First-principles data

Fe5Ga3C (P63/mcm) was studied in r²SCAN, where its modulus of rigidity (G) equals 81 GPa and its Young's modulus (Y) equals 203 GPa.

K2PtTe3 (#12) was studied in r²SCAN+rVV10, where its modulus of rigidity (G) equals 12 GPa and its Young's modulus (Y) equals 32 GPa.

Mg2IrZn (#225) was studied in r²SCAN+rVV10, where its modulus of rigidity (G) equals 37 GPa and its Young's modulus (Y) equals 99 GPa.

NiSbAsO4 (#55) was studied in r²SCAN+U, where its modulus of rigidity (G) equals 31 GPa and its Young's modulus (Y) equals 80 GPa.

In8CAs7S31F (P1) was studied in r²SCAN+rVV10, where its modulus of rigidity (G) equals 11 GPa and its Young's modulus (Y) equals 28 GPa.

V5S8 (#12) was studied in r²SCAN, where its modulus of rigidity (G) equals 43 GPa and its Young's modulus (Y) equals 102 GPa.

Within r²SCAN, GdNb4Se8 (#194) is found to have a modulus of rigidity (G) of 39 GPa and a Young's modulus (Y) of 97 GPa.

TaNiB2 (#141) was studied in r²SCAN, where its modulus of rigidity (G) equals 204 GPa and its Young's modulus (Y) equals 502 GPa.

Ag2HfCl6 (#162) was studied in r²SCAN+rVV10, where its modulus of rigidity (G) equals 9 GPa and its Young's modulus (Y) equals 26 GPa.

Ca2RuNbO6 (#14) was studied in r²SCAN, where its modulus of rigidity (G) equals 84 GPa and its Young's modulus (Y) equals 219 GPa.

Within r²SCAN, SrCaO(O2) (#129) is found to have a modulus of rigidity (G) of 56 GPa and a Young's modulus (Y) of 141 GPa.

PdPt4 (R-3m) was studied in r²SCAN, where its modulus of rigidity (G) equals 61 GPa and its Young's modulus (Y) equals 169 GPa.

Within r²SCAN, Ti4GaC2 (#166) is found to have a modulus of rigidity (G) of 42 GPa and a Young's modulus (Y) of 112 GPa.

Within r²SCAN+U, AlMo31O48 (#146) is found to have a modulus of rigidity (G) of 62 GPa and a Young's modulus (Y) of 168 GPa.

Within r²SCAN+rVV10, Li3AuO (Pm-3m) is found to have a modulus of rigidity (G) of 38 GPa and a Young's modulus (Y) of 94 GPa.

Within r²SCAN, Sr2Ir5Ga2 (#166) is found to have a modulus of rigidity (G) of 73 GPa and a Young's modulus (Y) of 190 GPa.

Pb2Ti3O8 (#12) was studied in r²SCAN+rVV10, where its modulus of rigidity (G) equals 41 GPa and its Young's modulus (Y) equals 107 GPa.

Ca5O4S (#166) was studied in r²SCAN, where its modulus of rigidity (G) equals 69 GPa and its Young's modulus (Y) equals 167 GPa.

Within r²SCAN+U, CuCo2O3(OH) (#31) is found to have a modulus of rigidity (G) of 70 GPa and a Young's modulus (Y) of 185 GPa.

As measured, MgFe2O4 (alloy, Fd-3m) has a shear modulus of 80.1 GPa (ultrasonics at 300 MPa). MgFe2O4 (P4122) was studied in r²SCAN, where its modulus of rigidity (G) equals 82 GPa and its Young's modulus (Y) equals 215 GPa.

Ti2V2GaC3 (#194) was studied in r²SCAN, where its modulus of rigidity (G) equals 157 GPa and its Young's modulus (Y) equals 378 GPa.

Within r²SCAN+rVV10, Ag2HgSnTe4 (P-42m) is found to have a modulus of rigidity (G) of 12 GPa and a Young's modulus (Y) of 32 GPa.

Within r²SCAN+rVV10, PtRhTe3 (P63mc) is found to have a modulus of rigidity (G) of 35 GPa and a Young's modulus (Y) of 91 GPa.

Within r²SCAN, Na2S2O7 (#2) is found to have a modulus of rigidity (G) of 18 GPa and a Young's modulus (Y) of 45 GPa.

K3CaHP2O8 (#12) was studied in r²SCAN, where its modulus of rigidity (G) equals 35 GPa and its Young's modulus (Y) equals 87 GPa.

KBa3Al5SiO12Te (#3) was studied in r²SCAN, where its modulus of rigidity (G) equals 39 GPa and its Young's modulus (Y) equals 103 GPa.

Within r²SCAN, Ca5Au2Sb (I4/mcm) is found to have a modulus of rigidity (G) of 19 GPa and a Young's modulus (Y) of 50 GPa.

Within r²SCAN+rVV10, LaCuTeS (P21/c) is found to have a modulus of rigidity (G) of 37 GPa and a Young's modulus (Y) of 94 GPa.

Experiment gives Y2Si2O7 (C2/m) a shear modulus of 65 GPa. Experiment gives Y2Si2O7 (beta (type C), C2/m) a Young's modulus of 188 GPa (ceramic, 300 K, nanoindentation). Within r²SCAN+rVV10, α-Y2Si2O7 (#2) is found to have a modulus of rigidity (G) of 55 GPa and a Young's modulus (Y) of 141 GPa.

NiPd5Pt2 (#123) was studied in r²SCAN, where its modulus of rigidity (G) equals 73 GPa and its Young's modulus (Y) equals 195 GPa.

PrIr3B (Cm) was studied in GGA-PBEsol, where its modulus of rigidity (G) equals 96 GPa and its Young's modulus (Y) equals 253 GPa.

Zr2Ru4PbSn (#123) was studied in r²SCAN, where its modulus of rigidity (G) equals 105 GPa and its Young's modulus (Y) equals 269 GPa.